Formula; Symmetry; Case; Functional; Remark; Result; experiment
RuAsTe; P21, #4; -; DD-RSH-CAM; -; calculated smallest direct gap 1.433 eV; -
CsRbH2; P4/mmm; +2.4% biaxial strain in the (110) plane; HSE06@PBE; -; calculated smallest direct gap 3.782 eV; -
stannite Cu2HgGeS4; I-42m; -1% biaxial strain in the (110) plane; HSE06; -; "calculated smallest direct gap 1.172 eV; energy relative to the unstrained cell 1.675 meV/atom; mean in-plane stress, positive in tension -1.338 GPa"; unstrained Cu2HgGeS4 (high-temperature orthorhombic, Pmn21): band gap 1.6 eV
C10H6N2O2; P-1, #2; -; rVV10; doubtful: the cell isn't fully relaxed; calculated smallest direct gap 1.830 eV; -
Na2H16SO12; P-1; +2.25% biaxial strain in the (001) plane; HSE06+D3; -; calculated smallest direct gap 7.021 eV; -
PbAu2GeO4; I222; -; TASK; -; calculated smallest direct gap 2.400 eV; -
RaAgSF; P4/nmm; -; SCAN0; -; calculated smallest direct gap 3.255 eV; -
V2MoO8; C2/m, #12; at a pressure of 4 GPa; HSE06; -; calculated smallest direct gap 1.911 eV; -
rhombohedral Sb2Te3; R-3m; +2.4% shear strain between [11-20] and [1-100]; optPBE-vdW; doubtful: the gap is so narrow that the bands may be crossed or inverted; calculated smallest direct gap 0.089 eV; -
bromellite (BeO); -; +1.8% [11-20]/[1-100] shear strain; HSE06; -; "calculated smallest direct gap 9.618 eV; energy relative to the unstrained cell 1.162 meV/atom; shear stress 3.023 GPa"; unstrained BeO (P63mc): band gap 10.6 eV
Al4ZrTiO10; Amm2; -; r²SCAN; -; calculated smallest direct gap 3.759 eV; -
AgGaS2; P3m1, #156; -; B3LYP; -; calculated smallest direct gap 2.440 eV; AgGaS2 (I-42d): band gap 2.73 eV
C6H4F4Br2P2; P-1, #2; -; HSE06+D3; -; "calculated smallest direct gap 3.887 eV; hole mass (harmonic mean over directions) 3.011 m_e"; -
Ag2ZnSnS4; I-42m; -; PBEsol; doubtful: the gap is so narrow that the bands may be crossed or inverted; calculated smallest direct gap 0.121 eV; -
TlSe-type In0.5Ga0.5Te; -; -; HSE06; -; calculated smallest direct gap 0.235 eV; -
AlGaPSb; Pm, #6; -; PBE0; -; calculated smallest direct gap 1.290 eV; -
Ti4O4TeS3; I4mm, #107; -; HSE06+D3(BJ); -; "calculated smallest direct gap 1.111 eV; median energy of the optical transitions 3.649 eV"; -
C26H16Te2; P21/c, #14; -; HSE06+D3; -; calculated smallest direct gap 2.725 eV; -
C14H8Se2; P21/c, #14; at a pressure of 6 GPa; HSE06+D3; -; calculated smallest direct gap 2.844 eV; -
Al3Ga3S6TeSe2; Cm; -; r2SCANh; -; calculated smallest direct gap 1.754 eV; -
NaNbI5Cl; P1, #1; -; evGW0@r2SCAN; -; calculated smallest direct gap 1.790 eV; -
TlCu2InCl6; R-3, #148; uniaxial [11-20] strain of -2.25%, laterally clamped; r²SCAN; -; calculated smallest direct gap 1.603 eV; -
tetragonal AgInS2; -; +2.25% biaxial strain in (001), no Poisson relaxation; HSE06; -; calculated smallest direct gap 1.515 eV; unstrained AgInS2 (chalcopyrite, I-42d): band gap 1.9 eV
Lu2OIBr; C2/m, #12; -; HSE06+D3(BJ); -; calculated smallest direct gap 0.594 eV; -
Ba3ZrSn2O9; P4/mmm, #123; at a pressure of 3 GPa; HSE06; -; calculated smallest direct gap 3.624 eV; -
Mg2SnGeP4; I-4, #82; -; HSE03; -; "calculated smallest direct gap 2.111 eV; hole mass (harmonic mean over directions) 0.331 m_e"; -
MgCdBeSnS4; I-4, #82; -; HSE06; -; "calculated smallest direct gap 2.192 eV; hole mass (harmonic mean over directions) 0.446 m_e"; -
Zn2GaBiO6; R3; -; PBEsol; -; calculated smallest direct gap 0.221 eV; -
Bi2Te3O10; C2/c, #15; -2.25% biaxial strain in (001), no Poisson relaxation; HSE06; -; calculated smallest direct gap 3.999 eV; -
CaMg5As4; P-3m1; +2% biaxial strain in the (0001) plane, other dimensions held; HSEsol; -; calculated smallest direct gap 1.596 eV; -
trigonal silver fulminate (AgNCO); R-3, #148; -; B3LYP; -; calculated smallest direct gap 4.643 eV; -
N; Immm; -; HSE06+D3; -; calculated smallest direct gap 9.719 eV; N2 (Pa-3): optical gap 8.5 eV (film, 6 K, VUV absorption)